Simulation summary

Calculations on Nb2WHTe6 [Cm, no. 8] with r²SCAN yield a largest atomic moment of 0.26 μB, a magnetisation of 0.00 T and a lead of parallel spins over the best other order of -1 meV per magnetic atom.

With r2SCAN+rVV10, we obtain for TiTcRuSb [F-43m, no. 216] (remark: the magnetic order is undecided) a largest atomic moment of 1.61 μB, a magnetisation of 0.00 T and a size of the spin polarisation at Fermi level of 0.0 %.

With r²SCAN, we obtain for MnPdGe [P-62m, no. 189] a largest atomic moment of 3.90 μB, a magnetisation of 0.92 T, a size of the spin polarisation at Fermi level of 1 % and a lead of parallel spins over the best other order of 9 meV per magnetic atom. In the lab, it shows a saturation moment per atom of 1.167 μB (powder, 6 K, saturation magnetization).

Calculations on Cr2AlB2 MAB phase with r²SCAN yield a largest atomic moment of 0.76 μB, a magnetisation of 0.00 T, a size of the spin polarisation at Fermi level of 0.0 % and a lead of parallel spins over the best other order of -5 meV per magnetic atom.

With r²SCAN, we obtain for Ti2PtH2 [I4/mmm, no. 139] (remark: the magnetic order is undecided) a largest atomic moment of 0.27 μB, a magnetisation of 0.21 T, a size of the spin polarisation at Fermi level of 24 % and a lead of parallel spins over the best other order of 1 meV per magnetic atom.

Calculations on ordered Fe3Ge0.5Si0.5 [P-6m2, no. 187] with r²SCAN yield a largest atomic moment of 2.60 μB, a magnetisation of 1.82 T, a size of the spin polarisation at Fermi level of 24 % and a lead of parallel spins over the best other order of 65 meV per magnetic atom.

Calculations on La6TlIn [Fm-3m, no. 225] with r2SCAN+rVV10 yield a largest atomic moment of 0.20 μB, a magnetisation of 0.08 T and a size of the spin polarisation at Fermi level of 16 %.

With r²SCAN, we obtain for CoPtBe2 [Fm-3m, no. 225] a largest atomic moment of 1.00 μB, a magnetisation of 0.00 T, a size of the spin polarisation at Fermi level of 0.0 % and a lead of parallel spins over the best other order of -45 meV per magnetic atom.